First-principles data

ZrO2 in P42/nmc, +2.4% biaxial strain in the (001) plane | rigid-ion Morse (force field) (remark: doubtful; without LO-TO splitting) | maximum zone-center phonon frequency (no LO-TO splitting): 725 cm^-1; vs measured: unstrained ZrO2 (tetragonal, P42/nmc): highest zone-centre phonon 648 cm⁻¹ (powder, Raman spectroscopy)
W2MoS4Se2 in P3m1, uniaxially strained by +1% along [0001] | PBE+D3(BJ) | a: 3.196 Å | unit-cell parameter c: 18.60 Å | crystal density: 7.568 g cm⁻³ | ⟨d_NN⟩: 2.436 Å | distance from selenium to the closest atom in its first coordination shell: 2.528 Å | largest Se–ligand distance in the first coordination shell: 2.529 Å
MoPt5 intermetallic in Cm | GGA-PBE | electronic DOS in a window of about ±0.2 eV centered on the Fermi energy: 0.966 states/eV per atom
BiTeCl in P63mc | GW (G0W0@PBEsol) | computed smallest direct gap: 1.727 eV; vs measured: band gap 0.77 eV (an absorption edge that doping may raise slightly, at 5 K, by infrared transmission, on thin flakes)
In2AlPAs2 in Cm, uniaxially strained by +1.6% along [010] | DFT-LDA | conduction-band effective mass: 0.05 m0
calcium zirconium hafnium oxide Ca2ZrHfO6 in P4mm | WC (remark: doubtful: it includes the strain energy of another functional's geometry) | formation energy per atom: -3.3 eV per atom
TiSi in Cmmm, -1% uniaxial strain along [010] | GGA-PBE | electronic DOS in a window of about ±0.2 eV centered on the Fermi energy: 0.579 states/eV per atom | E_strain: 0.379 meV/atom | σ (uniaxial, tension positive): -0.923 GPa
scandium niobium oxide ScNbO4 in P-4m2 | BLYP | cell volume per atom: 11 Å³/atom